When AlBAs<sub>2</sub> (R3m) is calculated with HSE06@PBE, the computed band gap is 1.10 eV.

When zinc-blende cadmium telluride (F-43m) (at 4 GPa) is calculated with DFT-HSE06, the computed band gap is 1.85 eV. In the lab, CdTe (F-43m) shows a band gap of 1.4 eV (p-type electrode).

We ran DFT-PBEsol on B1 magnesium oxide (at 12 GPa) and found that its computed band gap is 5.34 eV. Experiment gives MgO (Fm-3m) at ambient pressure a band gap of 8.0 eV (probably optical gap).

We ran WC on wurtzite aluminum nitride ((0001) biaxial strain, ε = +2%) and found that its computed band gap is 3.71 eV. Experimentally, unstrained AlN (adamantine, P63mc) has a band gap of 6.2 eV (300 K).

When the La-Cu compound LaCu<sub>2</sub> (P6/mmm) (at 10 GPa) is calculated with DFT-r2SCAN, the computed band gap is 0.00 eV.

When zinc-blende aluminum phosphide ((001) biaxial strain, ε = +1.5%) is calculated with DFT-PBEsol, the computed band gap is 1.28 eV. As measured, unstrained AlP (zincblende, F-43m) has a band gap of 2.41 eV (298 K, indirect).

We ran DFT-PBEsol on ZrSiO (P4/nmm) and found that its computed band gap is 0.00 eV.

We ran HSE06@PBE on AlBN2 (R3m) (+0.8% biaxial strain in the (0001) plane) and found that its computed band gap is 4.50 eV.

When Mg2Pb (Fm-3m) is calculated with DFT-PBEsol, the computed band gap is 0.00 eV.

We ran DFT-HSE06 on zinc-blende SiGe ((001) biaxial strain, ε = -1%) and found that its computed band gap is 1.01 eV. In experiments on Si0.5Ge0.5 (alloy, amorphous), the optical gap is 1.45 eV (film, hydrogenated a-Si,Ge:H, about 50 at.% Ge, glow discharge, Tauc plot).

We ran DFT (LDA) on zinc-blende beryllium sulfide (+0.5% axial strain in the [110] direction) and found that its computed band gap is 2.80 eV. Measurements on unstrained BeS (F-43m) find a band gap of 5.5 eV.

We ran DFT-HSE06 on SnZnS<sub>2</sub> (tin zinc sulfide) (P-4m2) and found that its computed band gap is 0.63 eV.

We ran DFT-HSE06 on ScAlN<sub>2</sub> (scandium aluminum nitride) (P3m1) ((0001) biaxial strain, ε = -1.5%) and found that its computed band gap is 4.46 eV.

When B<sub>2</sub>NAs (P-4m2) ((100) biaxial strain, ε = -1%) is calculated with DFT-HSE06, the computed band gap is 0.64 eV.

When berndtite (tin disulfide) (P-3m1) (+1% (0001) biaxial strain, out-of-plane dimension fixed) is calculated with r2SCAN+D3(BJ), the computed band gap is 1.67 eV. Measurements on unstrained SnS2 (CdI2 type, P-3m1) find a band gap of 2.21 eV (indirect, optical absorption).

When Tl3TaS4 (I-43m) is calculated with DFT (LDA), the computed band gap is 2.34 eV. Experiment gives it an optical gap of 2.6 eV (optical transmittance edge).

We ran GW (G0W0 from PBEsol) on lithium zinc phosphide (F-43m) and found that its computed band gap is 1.77 eV. When it is measured, the band gap is 2.04 eV (half-Heusler).

We ran PBE0@PBE on InAl2BN4 (P-42m) (+1% uniaxial strain along [001]) and found that its computed band gap is 3.96 eV.

We ran DFT-PBE on rock-salt magnesium selenide and found that its computed band gap is 1.76 eV. In the lab, MgSe (zincblende, F-43m) shows a band gap of 4.0 eV.

When CsO (Immm) (+2.4% biaxial strain in the (001) plane) is calculated with BLYP+D3, the computed band gap is 1.76 eV.

We ran HSE06@PBE on SrGaSnH (strontium gallium tin hydride) (P3m1) (+1.6% (0001) biaxial strain, out-of-plane dimension fixed) and found that its computed band gap is 0.90 eV.

We ran DFT-PBE on Rb<sub>4</sub>ClF<sub>3</sub> (Pm-3m) and found that its computed band gap is 4.97 eV.

When LiI (Fm-3m) (+2% uniaxial strain along [001]) is calculated with DFT-PBEsol, the computed band gap is 4.25 eV. Experimentally, unstrained LiI (Fm-3m) has a band gap of 6.4 eV.

We ran GW (G0W0 from PBE) on NaCl-type sodium bromide and found that its computed band gap is 6.65 eV. In experiments on it, the band gap is 7.1 eV.